Relaxed structures from a DFT study of Ge on Si's site in Si3N4 (P63/m)

They can include metastable forms and reference structures, such as a clean host or a free molecule. Learned potentials proposed many of the starting structures, and made any amorphous part.

A periodic cell (GeN48Si35, charge -4), relaxed in r2SCAN with forces of up to 0.24 eV/Å left:
84
Lattice="3.8028 -6.5866 5.8122 -7.6055 0 5.8122 -3.8028 -6.5866 -5.8122" pbc="T T T"
N -2.828 -8.574 -2.265
N -2.412 -4.59 -2.21
N -6.304 -6.444 -2.114
N -1.56 -10.464 -1.057
Si -3.171 -9.509 -0.786
N -5.118 -8.625 -0.732
N -9.014 -6.779 -0.743
N -1.434 -6.752 -0.731
Si -6.215 -5.445 -0.721
Si -1.601 -5.052 -0.745
N -4.798 -4.446 -0.747
N -1.404 -1.966 -0.701
N -7.578 -8.752 0.686
N -2.773 -8.73 0.743
N 0.042 -8.626 0.726
Si -5.946 -8.122 0.677
Si -1.319 -7.761 0.734
Si -8.967 -7.711 0.726
N -6.166 -6.378 0.738
N -2.41 -4.597 0.727
Si -4.012 -3.938 0.698
N -3.845 -2.231 0.717
Si -2.268 -1.531 0.767
Ge -0.162 -12.447 0.857
Si -3.584 -9.263 2.148
Si -9.169 -5.04 2.14
Si -5.49 -11.638 2.212
N -1.127 -11.15 2.227
N -3.901 -10.969 2.239
N -5.161 -8.527 2.179
N -8.863 -6.752 2.166
N -1.445 -6.758 2.197
Si -6.213 -5.429 2.185
Si 1.438 -5.385 2.223
Si -1.566 -5.045 2.195
N -7.565 -4.367 2.202
N -4.797 -4.428 2.167
N 0.025 -4.356 2.208
Si -7.398 -2.656 2.182
Si 0.206 -2.618 2.17
N -1.434 -2.051 2.186
Si -2.549 -12.052 2.252
Si -0.245 -10.541 3.523
N -2.779 -8.776 3.619
N -0.015 -8.802 3.63
N -7.571 -8.676 3.576
Si -5.984 -8.065 3.634
Si 1.576 -8.1 3.62
Si -8.97 -7.667 3.615
Si -1.385 -7.745 3.615
N 1.459 -6.386 3.639
N -2.424 -4.613 3.646
Si -3.999 -3.907 3.615
N -6.594 -2.166 3.644
N -3.813 -2.202 3.602
Si -5.183 -1.152 3.637
N -6.327 -11.177 3.679
Si -7.909 -10.35 3.668
N -6.15 -6.338 3.654
Si -2.182 -1.568 3.687
Si -5.399 -11.612 5.101
N -3.781 -10.969 5.073
Si -3.59 -9.251 5.076
N -5.138 -8.505 5.079
N -1.476 -6.815 5.079
Si -6.202 -5.398 5.112
Si -1.576 -5.073 5.107
N -7.607 -4.373 5.09
N -4.818 -4.363 5.058
Si -7.409 -2.655 5.096
Si 1.62 -5.418 5.167
N -0.003 -4.511 5.154
N -6.142 -11.2 6.531
N -2.781 -8.77 6.54
Si -6.051 -8.08 6.541
Si -1.385 -7.733 6.536
N -2.469 -4.635 6.539
Si -4.015 -3.871 6.518
N -6.54 -2.213 6.522
N 1.135 -6.454 6.648
N -6.075 -6.3 6.56
N -5.154 -8.537 7.996
N -1.488 -6.788 8.004
N -4.797 -4.332 7.96

A periodic cell (GeN48Si35, charge -3, atomic moments summing to 0.5 μB), relaxed in r2SCAN with forces of up to 0.14 eV/Å left:
84
Lattice="3.8028 -6.5866 5.8122 -7.6055 0 5.8122 -3.8028 -6.5866 -5.8122" pbc="T T T"
N -2.802 -8.706 -2.195
N -6.292 -6.407 -2.165
N -2.389 -4.566 -2.187
N -1.194 -10.948 -0.831
Si -3.57 -9.262 -0.729
N -5.181 -8.548 -0.741
N -8.97 -6.786 -0.728
N -1.445 -6.764 -0.736
Si -6.198 -5.429 -0.739
Si -1.592 -5.052 -0.738
N -4.781 -4.441 -0.74
N -1.386 -1.951 -0.727
N -7.586 -8.779 0.698
N -2.824 -8.706 0.721
N 0.016 -8.646 0.749
Si -6.001 -8.095 0.721
Si -1.336 -7.763 0.725
Si -8.955 -7.725 0.736
N -6.173 -6.369 0.726
N -2.408 -4.583 0.725
Si -4.002 -3.915 0.702
N -3.819 -2.197 0.719
Si -2.239 -1.49 0.714
Ge -0.008 -12.313 0.948
Si -2.503 -11.999 2.198
Si -5.445 -11.641 2.196
N -1.088 -11.105 2.233
N -3.867 -10.951 2.183
Si -3.594 -9.244 2.162
N -5.186 -8.539 2.182
N -8.847 -6.8 2.197
N -1.472 -6.765 2.189
Si -6.21 -5.427 2.186
Si 1.406 -5.412 2.184
Si -9.161 -5.068 2.174
Si -1.587 -5.057 2.179
N -7.556 -4.373 2.224
N -4.799 -4.416 2.163
N 0.004 -4.369 2.185
Si -7.397 -2.66 2.186
Si 0.211 -2.647 2.176
N -1.398 -1.97 2.162
Si -0.219 -10.529 3.547
N -7.594 -8.779 3.632
N -2.788 -8.754 3.619
N -0.021 -8.8 3.647
Si 1.563 -8.112 3.608
Si -8.959 -7.735 3.647
Si -1.382 -7.74 3.61
N -6.164 -6.369 3.643
N 1.316 -6.404 3.607
N -2.439 -4.597 3.629
Si -4.016 -3.901 3.616
N -6.583 -2.157 3.645
N -3.812 -2.194 3.602
Si -2.223 -1.518 3.626
Si -5.182 -1.14 3.637
N -6.243 -11.199 3.655
Si -7.86 -10.495 3.719
Si -6.017 -8.106 3.652
Si -5.349 -11.62 5.092
N -3.747 -10.957 5.051
Si -3.589 -9.243 5.079
N -5.149 -8.524 5.086
N -1.453 -6.791 5.076
Si -6.207 -5.413 5.095
Si 1.339 -5.397 5.054
Si -1.624 -5.064 5.085
N -7.599 -4.373 5.096
N -4.82 -4.372 5.066
N -0.067 -4.374 5.079
Si -7.399 -2.652 5.094
N -6.037 -11.144 6.536
N -2.776 -8.763 6.541
Si -6.067 -8.108 6.543
Si -1.385 -7.731 6.533
N 1.221 -6.375 6.539
N -6.097 -6.323 6.536
N -2.462 -4.631 6.538
Si -4.028 -3.9 6.543
N -6.55 -2.192 6.54
N -5.149 -8.521 7.998
N -1.441 -6.784 7.992
N -4.811 -4.379 7.992

A periodic cell (GeN48Si35, charge -4), relaxed in HSE06 with forces of up to 0.23 eV/Å left:
84
Lattice="3.8028 -6.5866 5.8122 -7.6055 0 5.8122 -3.8028 -6.5866 -5.8122" pbc="T T T"
N -2.828 -8.575 -2.262
N -2.414 -4.591 -2.21
N -6.309 -6.446 -2.111
N -1.561 -10.474 -1.061
Si -3.148 -9.52 -0.787
N -5.121 -8.625 -0.729
N -9.019 -6.778 -0.742
N -1.434 -6.751 -0.732
Si -6.219 -5.443 -0.719
Si -1.602 -5.051 -0.745
N -4.799 -4.446 -0.749
N -1.401 -1.962 -0.701
N -7.58 -8.749 0.686
N -2.772 -8.732 0.74
N 0.042 -8.623 0.722
Si -5.947 -8.122 0.676
Si -1.321 -7.758 0.734
Si -8.969 -7.709 0.728
N -6.167 -6.377 0.739
N -2.411 -4.596 0.728
Si -4.014 -3.938 0.697
N -3.844 -2.231 0.717
Ge -0.165 -12.44 0.84
Si -2.266 -1.531 0.768
Si -3.585 -9.264 2.145
Si -9.169 -5.037 2.14
Si -5.49 -11.636 2.214
N -1.121 -11.163 2.225
N -3.901 -10.969 2.241
N -5.162 -8.527 2.179
N -1.448 -6.757 2.197
N -8.864 -6.75 2.167
Si -6.216 -5.43 2.186
Si 1.439 -5.383 2.226
Si -1.565 -5.042 2.194
N -7.565 -4.364 2.201
N -4.798 -4.431 2.166
N 0.027 -4.354 2.21
Si -7.397 -2.653 2.181
Si 0.206 -2.616 2.171
N -1.434 -2.054 2.189
Si -2.552 -12.057 2.255
Si -0.247 -10.541 3.523
N -2.78 -8.776 3.616
N -0.017 -8.802 3.628
N -7.574 -8.679 3.575
Si -5.987 -8.067 3.634
Si 1.575 -8.103 3.621
Si -8.97 -7.667 3.616
Si -1.385 -7.743 3.616
N 1.465 -6.387 3.642
N -2.421 -4.612 3.647
Si -3.998 -3.908 3.613
N -6.592 -2.163 3.644
N -3.813 -2.203 3.603
Si -5.18 -1.151 3.637
N -6.33 -11.18 3.678
Si -7.909 -10.353 3.662
N -6.152 -6.339 3.656
Si -2.183 -1.571 3.691
Si -5.401 -11.612 5.099
N -3.784 -10.965 5.073
Si -3.588 -9.248 5.076
N -5.141 -8.506 5.079
N -1.477 -6.812 5.08
Si -6.203 -5.395 5.114
Si -1.569 -5.068 5.108
N -7.609 -4.372 5.09
N -4.817 -4.363 5.056
Si -7.407 -2.655 5.095
Si 1.625 -5.429 5.172
N 0.009 -4.514 5.16
N -6.15 -11.208 6.53
N -2.779 -8.764 6.539
Si -6.05 -8.077 6.541
Si -1.38 -7.728 6.537
N -2.466 -4.632 6.54
Si -4.015 -3.869 6.516
N -6.539 -2.215 6.522
N 1.126 -6.457 6.649
N -6.071 -6.297 6.563
N -5.156 -8.538 7.996
N -1.488 -6.786 8.005
N -4.796 -4.332 7.958

A periodic cell (GeN48Si35, charge -3, net moment 1 μB), relaxed in HSE06:
84
Lattice="3.8028 -6.5866 5.8122 -7.6055 0 5.8122 -3.8028 -6.5866 -5.8122" pbc="T T T"
N -2.803 -8.704 -2.195
N -6.292 -6.409 -2.163
N -2.39 -4.565 -2.188
N -1.196 -10.953 -0.837
Si -3.565 -9.267 -0.73
N -5.174 -8.548 -0.737
N -8.973 -6.783 -0.73
N -1.449 -6.761 -0.733
Si -6.198 -5.427 -0.741
Si -1.589 -5.049 -0.74
N -4.779 -4.441 -0.737
N -1.388 -1.947 -0.73
N -7.589 -8.774 0.699
N -2.828 -8.709 0.723
N 0.018 -8.642 0.749
Si -6.002 -8.096 0.722
Si -1.336 -7.767 0.723
Si -8.956 -7.718 0.738
N -6.17 -6.37 0.723
N -2.407 -4.586 0.725
Si -4.001 -3.915 0.704
N -3.816 -2.197 0.72
Si -2.237 -1.488 0.715
Ge -0.003 -12.316 0.957
Si -2.504 -12.001 2.199
Si -5.447 -11.64 2.193
N -1.084 -11.113 2.23
N -3.869 -10.954 2.183
Si -3.593 -9.248 2.166
N -5.184 -8.539 2.183
N -8.845 -6.798 2.202
N -1.476 -6.764 2.183
Si -6.21 -5.432 2.187
Si 1.407 -5.407 2.186
Si -9.154 -5.066 2.175
Si -1.585 -5.055 2.18
N -7.55 -4.372 2.226
N -4.8 -4.419 2.163
N 0.004 -4.365 2.185
Si -7.397 -2.659 2.184
Si 0.213 -2.644 2.175
N -1.397 -1.968 2.165
Si -0.223 -10.533 3.548
N -7.595 -8.78 3.633
N -2.786 -8.752 3.622
N -0.024 -8.805 3.645
Si 1.559 -8.115 3.605
Si -1.379 -7.739 3.605
N -6.162 -6.368 3.647
N 1.312 -6.407 3.604
N -2.441 -4.598 3.629
Si -4.016 -3.9 3.614
N -6.583 -2.153 3.642
N -3.812 -2.194 3.603
Si -2.222 -1.52 3.631
Si -5.179 -1.138 3.637
N -6.244 -11.202 3.653
Si -7.863 -10.497 3.72
Si -6.018 -8.107 3.653
Si -8.958 -7.735 3.652
Si 1.339 -5.398 5.05
Si -5.356 -11.618 5.095
N -3.751 -10.96 5.051
Si -3.589 -9.246 5.079
N -5.148 -8.526 5.085
N -1.453 -6.794 5.074
Si -6.208 -5.413 5.1
Si -1.627 -5.066 5.086
N -7.596 -4.369 5.095
N -4.822 -4.371 5.063
N -0.07 -4.379 5.08
Si -7.4 -2.649 5.092
N -6.043 -11.151 6.542
N -2.774 -8.759 6.54
Si -6.068 -8.105 6.541
Si -1.38 -7.729 6.532
N 1.22 -6.374 6.538
N -6.092 -6.321 6.541
N -2.466 -4.63 6.537
Si -4.031 -3.896 6.54
N -6.551 -2.185 6.537
N -5.15 -8.52 7.996
N -1.443 -6.784 7.992
N -4.808 -4.376 7.989

A periodic cell (GeN48Si35, charge -3, net moment 1 μB), relaxed in DD-RSH-CAM with forces of up to 0.15 eV/Å left:
84
Lattice="3.8028 -6.5866 5.8122 -7.6055 0 5.8122 -3.8028 -6.5866 -5.8122" pbc="T T T"
N -2.808 -8.709 -2.195
N -6.29 -6.407 -2.158
N -2.387 -4.57 -2.189
N -1.198 -10.96 -0.854
Si -3.571 -9.266 -0.73
N -5.179 -8.545 -0.735
N -8.972 -6.793 -0.73
N -1.451 -6.764 -0.738
Si -6.196 -5.423 -0.738
Si -1.587 -5.052 -0.741
N -4.777 -4.438 -0.73
N -1.393 -1.946 -0.73
N -7.589 -8.776 0.699
N -2.83 -8.712 0.724
N 0.019 -8.619 0.747
Si -6.005 -8.092 0.724
Si -1.342 -7.762 0.723
Si -8.959 -7.726 0.737
N -6.17 -6.366 0.726
N -2.404 -4.589 0.725
Si -3.995 -3.912 0.707
N -3.814 -2.195 0.721
Si -2.237 -1.483 0.716
Ge -0.005 -12.288 0.961
Si -2.504 -12.001 2.204
Si -5.443 -11.646 2.193
N -1.087 -11.116 2.246
N -3.868 -10.955 2.184
Si -3.598 -9.247 2.166
N -5.187 -8.536 2.183
N -8.847 -6.807 2.201
N -1.478 -6.766 2.186
Si -6.204 -5.428 2.187
Si 1.407 -5.402 2.183
Si -9.144 -5.074 2.179
Si -1.584 -5.058 2.181
N -7.545 -4.372 2.225
N -4.794 -4.416 2.165
N 0.002 -4.364 2.184
Si -7.402 -2.659 2.183
Si 0.207 -2.644 2.175
N -1.401 -1.964 2.167
Si -0.219 -10.534 3.556
N -7.595 -8.781 3.632
N -2.792 -8.753 3.622
N -0.025 -8.805 3.644
Si 1.556 -8.112 3.603
Si -1.383 -7.742 3.606
N -6.162 -6.364 3.646
N 1.312 -6.405 3.598
N -2.436 -4.601 3.63
Si -4.009 -3.9 3.616
N -6.588 -2.156 3.641
N -3.811 -2.195 3.605
Si -2.225 -1.516 3.633
Si -5.183 -1.145 3.637
N -6.239 -11.206 3.652
Si -7.858 -10.5 3.712
Si -6.021 -8.103 3.652
Si -8.962 -7.741 3.65
Si 1.338 -5.398 5.044
Si -5.348 -11.629 5.093
N -3.75 -10.96 5.051
Si -3.594 -9.245 5.078
N -5.153 -8.524 5.084
N -1.451 -6.798 5.075
Si -6.205 -5.406 5.097
Si -1.623 -5.071 5.086
N -7.598 -4.368 5.093
N -4.816 -4.37 5.062
N -0.069 -4.379 5.08
Si -7.406 -2.648 5.09
N -6.028 -11.17 6.544
N -2.779 -8.76 6.539
Si -6.067 -8.093 6.539
Si -1.384 -7.733 6.533
N 1.226 -6.368 6.538
N -6.095 -6.311 6.537
N -2.46 -4.633 6.537
Si -4.024 -3.897 6.539
N -6.557 -2.188 6.537
N -5.155 -8.519 7.994
N -1.442 -6.79 7.993
N -4.805 -4.377 7.983

A periodic cell (GeN48Si35, charge -4), relaxed in HSE06 with forces of up to 0.13 eV/Å left:
84
Lattice="3.8028 -6.5866 5.8122 -7.6055 0 5.8122 -3.8028 -6.5866 -5.8122" pbc="T T T"
N -2.802 -8.605 -2.245
N -2.416 -4.583 -2.209
N -6.335 -6.433 -2.117
N -1.503 -10.517 -1.053
Si -2.999 -9.591 -0.787
N -4.804 -4.45 -0.752
N -5.188 -8.599 -0.726
N -9.031 -6.778 -0.739
N -1.433 -6.745 -0.732
Si -6.23 -5.441 -0.719
Si -1.604 -5.046 -0.745
N -1.411 -1.97 -0.697
N -7.602 -8.747 0.705
N -2.75 -8.749 0.729
N 0.043 -8.621 0.714
Si -5.972 -8.109 0.671
Si -8.985 -7.709 0.734
Si -1.316 -7.749 0.735
N -6.191 -6.364 0.743
N -2.412 -4.592 0.728
Si -4.019 -3.941 0.695
N -3.852 -2.236 0.714
Si -2.273 -1.544 0.776
Ge -0.161 -12.456 0.859
Si -3.591 -9.256 2.131
Si -9.173 -5.029 2.142
Si -5.484 -11.634 2.206
N -1.12 -11.169 2.219
N -3.901 -10.96 2.23
N -5.162 -8.51 2.172
N -1.453 -6.755 2.196
N -8.873 -6.744 2.172
Si -6.222 -5.422 2.187
Si 1.444 -5.387 2.226
Si -1.565 -5.039 2.195
N -7.571 -4.357 2.204
N -4.797 -4.436 2.166
N 0.03 -4.36 2.218
Si -7.4 -2.647 2.181
Si 0.199 -2.62 2.189
N -1.437 -2.05 2.2
Si -2.559 -12.053 2.252
Si -0.252 -10.542 3.521
Si -7.881 -10.354 3.644
N -2.785 -8.773 3.61
N -0.025 -8.802 3.623
N -7.567 -8.677 3.578
Si -5.98 -8.056 3.63
Si 1.571 -8.115 3.62
Si -8.961 -7.662 3.616
Si -1.391 -7.739 3.617
N 1.475 -6.398 3.638
N -2.414 -4.603 3.647
Si -3.997 -3.905 3.611
N -6.605 -2.157 3.648
N -3.833 -2.2 3.588
Si -5.192 -1.147 3.636
N -6.319 -11.179 3.672
N -6.159 -6.332 3.657
Si -2.206 -1.561 3.7
Si -5.403 -11.612 5.101
N -3.792 -10.958 5.074
Si -3.59 -9.244 5.072
N -5.139 -8.497 5.076
N -1.473 -6.802 5.077
Si -6.203 -5.391 5.115
Si -1.55 -5.049 5.105
N -7.61 -4.371 5.094
N -4.815 -4.362 5.055
Si -7.415 -2.654 5.101
Si 1.655 -5.478 5.179
N 0.042 -4.522 5.159
N -6.159 -11.209 6.53
N -2.781 -8.761 6.538
Si -6.05 -8.074 6.537
Si -1.381 -7.724 6.534
N -2.457 -4.62 6.533
Si -4.013 -3.866 6.512
N -6.554 -2.214 6.532
N -6.07 -6.296 6.562
N 1.117 -6.47 6.656
N -5.162 -8.541 7.991
N -1.496 -6.783 8.002
N -4.787 -4.339 7.957

A periodic cell (GeN48Si35, charge -4), relaxed in DD-RSH-CAM with forces of up to 0.23 eV/Å left:
84
Lattice="3.8028 -6.5866 5.8122 -7.6055 0 5.8122 -3.8028 -6.5866 -5.8122" pbc="T T T"
N -2.806 -8.605 -2.25
N -2.41 -4.588 -2.208
N -6.333 -6.428 -2.112
N -1.527 -10.519 -1.09
Si -3.006 -9.596 -0.796
N -5.188 -8.59 -0.724
N -9.029 -6.785 -0.742
N -1.442 -6.749 -0.734
Si -6.226 -5.435 -0.717
Si -1.6 -5.051 -0.744
N -4.798 -4.448 -0.746
N -1.416 -1.965 -0.699
N -2.744 -8.764 0.729
N -7.601 -8.748 0.706
N 0.051 -8.59 0.713
Si -5.974 -8.102 0.671
Si -8.989 -7.716 0.732
Si -1.32 -7.749 0.734
N -6.191 -6.358 0.746
N -2.408 -4.595 0.73
Si -4.011 -3.939 0.698
N -3.85 -2.235 0.717
Si -2.273 -1.536 0.779
Ge -0.16 -12.452 0.867
Si -3.595 -9.259 2.13
Si -9.165 -5.04 2.143
Si -5.481 -11.641 2.208
N -1.116 -11.174 2.235
N -3.899 -10.964 2.228
N -5.165 -8.509 2.17
N -8.876 -6.752 2.171
N -1.459 -6.759 2.198
Si -6.216 -5.416 2.189
Si 1.448 -5.378 2.226
Si -1.562 -5.044 2.197
N -7.57 -4.357 2.205
N -4.791 -4.432 2.167
N 0.03 -4.358 2.219
Si -7.407 -2.648 2.181
Si 0.193 -2.616 2.187
N -1.441 -2.047 2.203
Si -2.555 -12.053 2.256
Si -0.246 -10.546 3.528
Si -7.882 -10.351 3.635
N -2.792 -8.773 3.61
N -0.026 -8.806 3.621
N -7.57 -8.676 3.586
Si -5.984 -8.052 3.63
Si 1.566 -8.11 3.617
Si -8.967 -7.664 3.615
Si -1.395 -7.748 3.616
N 1.472 -6.395 3.636
N -2.412 -4.609 3.649
Si -3.989 -3.904 3.612
N -6.61 -2.16 3.647
N -3.831 -2.201 3.593
Si -5.195 -1.155 3.636
N -6.316 -11.182 3.674
N -6.159 -6.327 3.657
Si -2.208 -1.554 3.702
Si -5.398 -11.621 5.101
N -3.791 -10.957 5.071
Si -3.599 -9.243 5.071
N -5.142 -8.492 5.076
N -1.471 -6.812 5.079
Si -6.197 -5.383 5.114
Si -1.552 -5.063 5.107
N -7.609 -4.369 5.093
N -4.808 -4.36 5.053
Si -7.422 -2.651 5.101
Si 1.639 -5.465 5.172
N 0.034 -4.527 5.161
N -6.147 -11.229 6.532
N -2.788 -8.762 6.537
Si -6.045 -8.055 6.537
Si -1.386 -7.733 6.535
N -2.454 -4.629 6.535
Si -4.004 -3.868 6.51
N -6.56 -2.215 6.53
N -6.061 -6.282 6.561
N 1.128 -6.465 6.658
N -5.163 -8.535 7.99
N -1.494 -6.79 8.003
N -4.78 -4.337 7.951
